Computed values

compound; symmetry; lab value; functional; remark; formation energy from the elements [eV atom⁻¹]
hexagonal AgInPCl; P6̄m2; -; SevenNet-0 (machine-learned potential); -; -0.03
hexagonal Mg-Pt compound Mg₂Pt; P6₂22; Mg2Pt (I4/mcm): formation enthalpy = -196 kJ/mol, or -0.676 eV per atom (at 298 K, by solution calorimetry); DFT-PBE; doubtful: it includes the strain energy of another functional's geometry; -0.67
tetragonal Ca₂ScNbO₆ (calcium scandium niobium oxide); I4/m; -; DFT-PBEsol; -; -3.22
hexagonal lithium persulfide; P6̄2m; -; PBEsol+D3; doubtful: it includes the strain energy of another functional's geometry; -1.03
rhombohedral zinc metagermanate; R3m; -; rev-vdW-DF2; -; -1.43
θ-TaN; P-6m2; TaN (phase not stated): formation enthalpy = -243.3 kJ/mol (298 K); PW91; -; -1.17
Ruddlesden–Popper Ba₃Sn₂O₇; -; -; DFT-PBEsol; -; -2.43
orthorhombic KBiZr₂O₆ (potassium bismuth zirconium oxide); Amm2; -; DFT-PBEsol; -; -2.71